Simulation summary

Within vdW-DF-cx, La2PdCuZn4 (Amm2) is found to have a near-Fermi-level density of states (DOS, window half-width ≈ 0.2 eV) of 0.460 states/eV per atom. cubic antiperovskite Mg3NSb was studied in DFT-HSE06, where its theoretical band gap equals 1.4 eV. Experiment gives Mg3NSb (Pm-3m) a smallest direct gap of 1.3 eV (film, 295 K, optical absorption onset).